- AlBiO3 in R3m, under biaxial strain of +3% in the (0001) plane: PBE0@PBE calculated smallest direct gap 4.888 eV
- Al3C4Ti2 in P63/mmc, under biaxial strain of -0.5% in the (11-20) plane: PBE perpendicular strain ε_⊥ along the (11-20) normal 0.283 %
- HfO in Fm-3m: PBEsol atomic volume 11.4 Å3/atom
- CrVO4 in Pmn21: r²SCAN (remark: doubtful: it includes the strain energy of another functional's geometry) formation energy -2.35 eV/atom
- beta-Ge3N4 in P63/m: PBEsol static dielectric constant ε_0 10.1 [experiment: Ge3N4 (phase not stated): static permittivity = 6.5 (film)]
- Si-III, under biaxial strain of -2% in the (001) plane: PET-OMAD-S (machine-learned potential) atomic volume 17.5 Å3/atom [experiment: unstrained Si (Ia-3): volume = 18.26 Å³/atom (diffraction)]
- O6PbSb2 in P-31m: r²SCAN m_h* (harmonic average over directions) 0.682 m₀
- GeLi8O8Ti in Amm2: rigid-ion Morse (force field) B_0 107 GPa
- Mg4SeTe3 in P-4m2, biaxially strained by +1.5% in the (100) plane, cell otherwise fixed: HSE06@PBE calculated VBM–CBM gap 2.84 eV
- SeTeZn2 in P3m1: LDA crystallographic density D_x 5.818 g/cm^3, ⟨d_NN⟩ 2.456 Å, cell parameter a 4.074 Å, c 6.700 Å, mean bond length between the Zn site and its 4 nearest neighbours 2.502 Å
- FK in Fm-3m: r2SCAN+D3(BJ)-ATM (remark: without LO-TO splitting) top zone-centre optical mode 201 cm-1 [experiment: highest zone-centre phonon = 185.8 cm⁻¹]
- Fe7Co6Ni in P2/m, +0.5% biaxial strain in the (001) plane: PBE cell parameter a 6.374 Å, lattice parameter b 2.883 Å, c 8.913 Å, crystallographic density D_x 8.221 g/cm^3, ⟨d_NN⟩ 2.460 Å, minimum first-shell coordination distance d_min of Co 2.456 Å